Calculated properties

Ti$_{2}$NiAu (P4mm, no. 99), ε$_{biax}$ = +2.4% in the (100) plane, all other strains zero by HSEsol -> computed band gap 0.00 eV
NaAg2ScCl6 (R-3), +2% uniaxial strain along [1-100] by DFT-HSE06 (remark: doubtful: the cell may not be fully relaxed) -> computed band gap 4.64 eV
ordered RuGa$_{0.5}$Al$_{0.5}$ (P4/mmm, no. 123), in the Co$_{2}$GaAl lattice by DFT-r2SCAN -> density of states within about 0.2 eV of the Fermi level 0.629 states/eV per atom, mean Fermi velocity 5.512 10⁵ m/s, Drude plasma energy (mean over directions) 8.436 eV, Drude plasma energy (in the basal plane) 8.474 eV, Drude plasma energy (along c) 8.359 eV, resistivity times mean free path, ρλ (mean over directions) 5.409 10⁻¹⁶ Ω m²
Cs$_{2}$NiF$_{5}$ (P4/mmm, no. 123), -3.6% strain applied along the [001] axis by PET-OMat-S (machine-learned potential) -> volume 21.6 Å³ per atom
InBP$_{2}$ (R3m, no. 160) by DFT-r2SCAN -> lattice constant a 3.671 Å, lattice constant c 18.81 Å, density 4.255 g/cm³, mean distance to the nearest neighbour 2.129 Å, shortest distance from P to its first shell of neighbours 1.938 Å, longest distance from P to its first shell of neighbours 2.205 Å
lead(IV) oxide (C2/m, no. 12) by DFT-r2SCAN -> shortest distance from Pb to its first shell of neighbours 2.153 Å, longest distance from Pb to its first shell of neighbours 2.230 Å
scheelite-type CaMoO4 (I41/a), -0.5% biaxial strain in the (110) plane by r2SCANh -> computed smallest direct gap 4.800 eV [observed: unstrained CaMoO4 (I41/a): band gap = 3.87 eV (powder, optical band gap)]
MgCdZn$_{2}$S$_{4}$ (R3m, no. 160), [11$\bar{2}$0] axis strained by -3.6%, remaining dimensions unchanged by B1WC -> computed smallest direct gap 2.635 eV
hcp cadmium metal, P = 6 GPa by optB86b-vdW (remark: doubtful: the k-mesh, or the interpolation on it, may be too coarse) -> density of states within about 0.2 eV of the Fermi level 0.319 states/eV per atom, mean Fermi velocity 11.38 10⁵ m/s, Drude plasma energy (mean over directions) 8.726 eV, Drude plasma energy (in the basal plane) 7.866 eV, Drude plasma energy (along c) 10.23 eV, resistivity times mean free path, ρλ (mean over directions) 9.195 10⁻¹⁶ Ω m²
silicon phosphide (R$\bar{3}$m, no. 166), ε$_{biax}$ = +1% in the (0001) plane by sX-LDA -> computed smallest direct gap 2.065 eV [observed: unstrained SiP (Cmc21): band gap = 1.71 eV]
Ta$_{2}$V$_{4}$AsP$_{5}$ (Cm, no. 8) by DFT-HSE06 -> computed band gap 0.00 eV
RbAuH$_{3}$ (I4/mmm, no. 139) by optPBE-vdW -> volume 16.8 Å³ per atom
BaAgO$_{2}$ (P4/mmm, no. 123) by DFT-PBEsol -> volume 16.3 Å³ per atom
Sr$_{2}$PtSe (R$\bar{3}$m, no. 166) by DFT-HSE06 -> computed smallest direct gap 1.891 eV
Zn3S2Te (I-4m2) by DFT-PBEsol (remark: doubtful) -> mean electronic relative permittivity 7.281, long-wavelength refractive index (mean over directions) 2.698
Cu$_{2}$VTeS$_{3}$ (Cm, no. 8), ε$_{biax}$ = -0.75% in the (001) plane by DFT (LDA) -> computed band gap 0.00 eV
TaNbCo$_{4}$Al$_{6}$ (I4/mmm, no. 139) by OFR2 -> density of states within about 0.4 eV of the Fermi level 0.510 states/eV per atom
ilmenite-type MnNiO$_{3}$ by MS1 -> largest spin moment on one atom 2.620 μB [observed: ordered moment = 2.2 μB (for Mn, neutron diffraction)]
KNaTa2O6 (Fm-3m) by r2SCANh -> computed smallest direct gap 3.463 eV
Ta$_{3}$ZrVN$_{5}$ (P3m1, no. 156) by DFT-HSE06 -> density of states within about 0.2 eV of the Fermi level 0.156 states/eV per atom
Zn2PdNi (P4/mmm) by vdW-DF2 (remark: doubtful) -> density of states within about 0.2 eV of the Fermi level 0.339 states/eV per atom, mean Fermi velocity 6.597 10⁵ m/s
Ir$_{2}$NiCoAl$_{4}$ (Cmmm, no. 65) by HISS -> density of states within about 0.2 eV of the Fermi level 0.209 states/eV per atom
Mg$_{2}$La$_{4}$TlGaN$_{2}$ (I4/mmm, no. 139) by optPBE-vdW -> transverse speed of sound in a polycrystal 2.568 km/s, elastic Debye temperature 295.6 K
CuSiSO$_{2}$ (Pmc2$_{1}$, no. 26), P = 2 GPa by r2SCAN+D3(BJ) -> density of states within about 0.2 eV of the Fermi level 0.294 states/eV per atom, spin polarisation near the Fermi level -72.45 %